Computed values

[r2SCAN+rVV10] IrSi [P21/c], (100) surface, 16.8 Å film: work function = 5.13 eV [lab value: IrSi (Pnma): work function = 5.08 eV (photoemission in UHV)]
[HSE03] (10-10)-oriented IrNi5 surface [P-62m, hexagonal], 11.3 Å film (remark: doubtful): work function = 3.95 eV
[DFT-PBEsol] (10-10)-oriented Mg6Pt2Ag surface [P-3m1, trigonal], 8.0 Å film: work function = 3.85 eV
[DFT-r2SCAN] (10-10)-oriented Sc4PdNi3 surface [R-3m, rhombohedral], 3.9 Å film: work function = 2.85 eV
[BEEF-vdW] (110)-oriented Hf4CuZn3 surface [P4/mmm, tetragonal], 11.4 Å film: work function = 4.35 eV
[DFT (LDA)] (11-20)-oriented CdBiSb surface [P3m1, trigonal], 10.6 Å film: work function = 4.56 eV
[DFT-HSE06] In2CoNiSb2, slab cut parallel to the (11-20) plane, about 9 Å thick ({110} on the underlying cubic axes), with Au for the outermost Co (remark: doubtful): work function = 4.30 eV
[DFT-r2SCAN] (110)-oriented CaNiIn4 surface [Cmcm, orthorhombic], 4.2 Å film: work function = 3.93 eV
[DFT-r2SCAN] CrP (chromium phosphide), slab cut parallel to the (100) plane, about 9 Å thick, with Mo for the outermost Cr: work function = 4.81 eV
[HSE12s] (10-10)-oriented Y3Sb2S surface [P-3m1, trigonal], 14.4 Å film: work function = 3.43 eV
[DFT-HSE06] (001)-oriented AgCu4 surface [C2/m, monoclinic], 8.2 Å film: work function = 4.23 eV
[DFT-r2SCAN] (110)-oriented Ta5W4Pd surface [P4/mmm, tetragonal], 9.1 Å film: work function = 4.75 eV
[DFT-HSE06] SrAuAg [Pnma], (110) surface, 6.0 Å film: work function = 3.38 eV
[r2SCAN+SOC] (11-20)-oriented Sc4InSnC2 surface [P-6m2, hexagonal], 6.6 Å film: work function = 2.79 eV
[DFT-PBEsol] (100)-oriented ErPdAsP surface [P4/nmm, tetragonal], 5.8 Å film: work function = 4.24 eV
[r2SCAN+SOC] Cs2AgF4 [I4/mmm], (100) surface, 11.1 Å film: work function = 5.00 eV
[DFT-HSE06] (10-10)-oriented Mg4Au3In surface [R-3m, rhombohedral], 6.8 Å film (remark: doubtful: the cells may differ in a second way, such as a distortion that only some of them made, so their differences needn't come from the stated change): work function = 3.87 eV
[optB88-vdW] (010)-oriented TaNbAu2 surface [Cmm2, orthorhombic], 6.3 Å film: work function = 4.32 eV
[DFT-PBEsol] (101)-oriented Hf2TiRh3 surface [P4/mmm, tetragonal], 8.8 Å film: work function = 4.06 eV
[DFT-PBEsol] (010)-oriented Au4Sn2Bi3 surface [C2/m, monoclinic], 4.2 Å film: work function = 4.40 eV
[DFT-r2SCAN] (110)-oriented Ba2AuCu surface [Amm2, orthorhombic], 9.7 Å film: work function = 2.36 eV
[MS0] Ti3In3Al2 [P-62m], (10-10) surface, 12.8 Å film: work function = 3.90 eV
[vdW-DF3-opt2] (001)-oriented Pt8PdAl2 surface [C2/m, monoclinic], 5.9 Å film: work function = 5.24 eV
[r2SCAN-L] PtTa2Se6, Mo substituting for Ta in a sheet, 1 in 6 (remark: doubtful): work function = 4.94 eV
[HSE03] (110)-oriented Fe4PdNi5 surface [Pmmm, orthorhombic], 6.1 Å film: work function = 4.61 eV
[DFT-r2SCAN] (100)-oriented PdAu2Sn6 surface [C2/m, monoclinic], 5.0 Å film: work function = 4.48 eV
[mBEEF] (0001)-oriented Rh7Pt2 surface [P-31m, trigonal], 6.6 Å film: work function = 5.11 eV
[DFT-PBEsol] (110)-oriented FeZn2 surface [I4/mmm, tetragonal], 3.6 Å film: work function = 4.22 eV
[DFT (LDA)] (001)-oriented Ag6Al surface [I4/mmm, tetragonal], 13.5 Å film: work function = 4.63 eV
[DFT-PBEsol] (110)-oriented ZrNbMn2 surface [Fm-3m, cubic], 6.5 Å film: work function = 4.33 eV
[WC] (110)-oriented Ag5Ga4 surface [I4/mmm, tetragonal], 21.0 Å film (remark: doubtful: the cells may differ in a second way, such as a distortion that only some of them made, so their differences needn't come from the stated change): work function = 4.27 eV
[DFT-PBEsol] (100)-oriented Sc4RuCo surface [I422, tetragonal], 15.6 Å film: work function = 2.56 eV